First-principles data

trigonal HfZr4S3Se7 (space group P3m1, trigonal) / rVV10 / calculated E_g: 0.3 eV
orthorhombic GaIn4P2As3 (space group Imm2, orthorhombic) / GW (G0W0 from r2SCAN) / calculated E_g: 0.8 eV
rhombohedral LiNbTeO6 (space group R3, rhombohedral) / r2SCAN / cell length a: 5.119 Å / c lattice constant: 13.46 Å / ρ_calc: 5.277 g/cm^3 / average nearest-neighbor distance: 1.917 Å
trigonal RbAu3Se2 (space group P-3m1, trigonal) / r2SCAN / atomic volume: 30 A^3/atom; vs expt.: volume 28.17 Å³/atom (diffraction)